DFT results

Crystal  Space group  Case  Method  Remark  Result  observed
A15 Nb3Si  Pm-3n  dilute Sn solute  r²SCAN  -  heat of solution of Sn -1.15 eV; heat of solution of Sn at saturation -0.25 eV; change of volume by one atom of Sn 8.8 Å³  -
Sr5Cd3  I4/mcm  -  r²SCAN  -  volume 39.4 Å³/atom  volume 39.42 Å³/atom (diffraction)
La3CuSnS7  P63  -  HSE  -  theoretical least direct gap 2.89 eV; theoretical band gap with spin-orbit coupling 2.85 eV  -
CoIrBe2  Fm-3m  (331) slab  r²SCAN  -  work function 4.82 eV  -
Ta6MnAl6  R-3m  -  r²SCAN  -  density 10.46 g/cm³; energy above competing phases 8 meV/atom; cohesive energy 5.91 eV/atom; states at Fermi level 0.37 per eV per atom  -
KLa5Se8  I-4  neutral La vacancy, La-rich limit  r²SCAN+rVV10  -  formation energy 7.85 eV  -
orthorhombic MgGeN2  Pna21  -  r²SCAN  -  binding energy of a hydrogen-like donor 52.2 meV; orbital radius of a hydrogen-like donor 15.8 Å; static permittivity that screens a point charge 8.7  -
Sr8Ga7  P2_13  (110) slab  r²SCAN  -  work function 2.39 eV  -
Cu2MgSiTe4  I-42m  -  r²SCAN  -  bulk modulus 52 GPa  -
NbZn2Ga  P4/mmm  -  r²SCAN+rVV10  -  magnetic moment 0.00 μB/atom  -
Ba3Sr4O7  Immm  (107) slab  r²SCAN+rVV10  -  ionization potential 3.32 eV  -
Cd7SnSi8P16  I-4  non-spin-polarized  r²SCANh  -  theoretical band gap 0.00 eV  -
GeNbSe  P4/nmm  -  r²SCAN  -  formation energy -0.57 eV/atom  -
FeNiAs4  P2/m  -  r²SCAN  -  density 7.29 g/cm³; energy above competing phases -8 meV/atom; cohesive energy 3.68 eV/atom; states at Fermi level 0.18 per eV per atom  Fe0.5Ni0.5As2 (alloy, loellingite, Pnnm): density 7.28 g/cm³
1T-zirconium diselenide  -  -  r²SCAN+rVV10  -  bulk modulus 34 GPa  -
Cu7In8GeS16  I-4  -  r²SCANh  -  volume 22.0 Å³/atom  -
RbYBr4  C2/c  -  r²SCAN  -  electronic permittivity by r2SCAN 2.53  -
ordered Ga1.75Al0.25O3  P-1  -  r²SCAN+rVV10  -  density-of-states mass of the electrons 0.28 mₑ; density-of-states mass of the holes 6.07 mₑ; electrons' least distance to the next band, among the states near their edge 2.89 eV; electron mass in the lightest direction 0.28 mₑ; electron mass in the heaviest direction 0.30 mₑ; distance from the electrons' edge to the other spin's 0.00 eV  -
Na3InO3  P2_1/c  -  r²SCAN  -  mean linear thermal expansion at 300 K in the full quasi-harmonic approximation by r2SCAN 20.8 10⁻⁶/K; share of the positive part of the expansion at 300 K that modes with a negative Grüneisen parameter cancel, by r2SCAN 1 %  -
Mg2SnGeP4  I-4  -  the study of doping limits (r²SCAN, against HSE06's band edges)  -  n-type doping limit below the conduction-band bottom 0.40 eV; p-type doping limit above the valence-band top 0.66 eV; lower doping limit 0.40 eV  -
Fe5Sn  P-3m1  (01-12) slab  r²SCAN  -  surface energy 1.82 J/m2  -
Tl4GeS4  Cc  -  r²SCAN  -  shear modulus 6 GPa; Young's modulus 15 GPa  -
Sr2SeBr2  P-3m1  Sr-site Hf  the study of a defect in HSE06 (with r²SCAN+rVV10's lattice and size correction)  -  defect's donor level by HSE06, below the conduction-band bottom 0.95 eV; defect's acceptor level by HSE06, above the valence-band top 4.09 eV; defect's deepest level by HSE06, from the nearer band edge 1.83 eV  -
MgTi3Co4  R-3m  (11-20) slab  r²SCAN  on (11−20), with the saddle 0.35 eV below the gas  barrier to splitting gaseous NH3 in r2SCAN 0.00 eV  -
ZnWO4  P2/c  -  HSE06+D3  -  volume 10.8 Å³/atom  volume 11.07 Å³/atom (293 K, diffraction)
ScPd  Pm-3m  neutral Pd vacancy, Pd-rich limit  r²SCAN  -  formation energy 2.09 eV  -
calcium chromate (CaCrO4)  I4_1/amd  -  an optimally tuned hybrid (PBE-based)  -  theoretical excess of the least direct gap over the band gap, by the optimally tuned hybrid 0.00 eV; tuned share of exact exchange at short range 21.3 %; spread of the Wannier function that it's tuned on 1.06 Å²  -
FeIrSb4C6O6F26  P1  -  r²SCAN+rVV10  the magnetic order is undecided  largest atomic moment 3.73 μB; magnetisation 0.09 T; lead of parallel spins over the best other order 0.0 meV per magnetic atom  -
Sm3ErO6  Ia-3  (111) slab  r²SCAN  4f levels left out  semilocal ionisation energy 6.01 eV; semilocal electron affinity 1.91 eV  -
CuInI4  I-4  (101) surface  r²SCAN+rVV10  may be polar  surface energy 0.22 J/m2  -
LaCuTeS  P21/c  -  r²SCANh  -  theoretical band gap 1.15 eV  -
Ag2MgSiTe4  I-4  -  r²SCAN+rVV10  -  shear modulus 14 GPa; Young's modulus 37 GPa  -